Simulation summary

| formula | space group | case | measured | functional | result |
|---|---|---|---|---|---|
| orthorhombic TiWO4 | P21212 | - | - | DFT-r2SCAN | a 4.652 Å; b-axis lattice constant 5.001 Å; lattice constant c 5.562 Å; volumetric mass density 7.590 g/cc; average nearest-neighbour interatomic distance 1.926 Å; minimum distance between any two atoms 1.917 Å |
| orthorhombic Co8MoTaTi2 | Pmm2 | Ti-site Zr (ZrTi) (next to 12 Co, 2 Ta and 2 Ti), 1 in 4 | - | DFT-PBEsol | a 4.664 Å; b-axis lattice constant 4.675 Å; lattice constant c 6.613 Å; average distance from the dopant site to its 16 nearest neighbors 2.816 Å; change in cell volume per atom 1.533 % |
| tetragonal Al2GaP2As | I-4m2 | - | - | DFT-r2SCAN | a 3.916 Å; lattice constant c 16.60 Å |
| monoclinic CoHf3Si3 | C2/m | Si-site Sb (SbSi) (next to 3 Co, 5 Hf and 1 Si), 5.56% Sb | - | DFT-r2SCAN | a 9.780 Å; b-axis lattice constant 3.841 Å; lattice constant c 12.75 Å; average distance from the dopant site to its 9 nearest neighbors 2.720 Å; change in cell volume per atom 1.601 % |
| CsAlC2O6 | P-1 | - | - | DFT-HSE06 | a 4.740 Å; lattice constant c 20.38 Å; volumetric mass density 3.516 g/cc; average nearest-neighbour interatomic distance 1.521 Å; mean nearest-neighbour (NN) distance of aluminum for a coordination number of 6 1.899 Å |
| monoclinic Al3P2As | Pm | Al-site Sn (SnAl) (site 5 of 6), 1 in 12 | - | DFT-r2SCAN | a 6.840 Å; b-axis lattice constant 3.935 Å; lattice constant c 9.677 Å; average distance from the dopant site to its 4 nearest neighbors 2.584 Å; change in cell volume per atom 1.898 % |
| orthorhombic AgCNS | - | - | a = 7.043, b = 11.219, c = 4.083 Å (diffraction, on the paper's own axes) | DFT-PBEsol | a 6.887 Å; b-axis lattice constant 11.23 Å; lattice constant c 4.090 Å |
| tetragonal ordered BeSn0.5Ge0.5As2 | I-4 | Ge-site Si (SiGe), 1 in 4 | - | DFT-r2SCAN | a 5.506 Å; lattice constant c 11.03 Å; average distance from the dopant site to its 4 nearest neighbors 2.388 Å; change in cell volume per atom -0.552 % |
| rhombohedral Co3Fe2 | R-3m | - | - | DFT-PBEsol | a 3.938 Å; lattice constant c 12.10 Å; volumetric mass density 8.847 g/cc; average nearest-neighbour interatomic distance 2.395 Å; minimum distance between any two atoms 2.389 Å |
| orthorhombic SnBePAs | I212121 | Sn-site Nb (NbSn), 1 in 8 | - | DFT-r2SCAN | a 5.497 Å; b-axis lattice constant 5.502 Å; lattice constant c 11.08 Å; average distance from the dopant site to its 4 nearest neighbors 2.485 Å; change in cell volume per atom -0.405 % |
| rhombohedral AuSr8N4 | R-3m | Sr-site La (LaSr) (site 1 of 2), 1 in 16 | - | DFT-r2SCAN | a 7.709 Å; lattice constant c 21.43 Å; average distance from the dopant site to its 3 nearest neighbors 2.398 Å; change in cell volume per atom -1.183 % |
| orthorhombic ZnPt3Sb2 | Cmcm | - | - | DFT-r2SCAN | a 12.06 Å; b-axis lattice constant 7.009 Å; lattice constant c 5.498 Å; volumetric mass density 12.78 g/cc; average nearest-neighbour interatomic distance 2.666 Å; mean nearest-neighbour (NN) distance of antimony for a coordination number of 6 2.719 Å |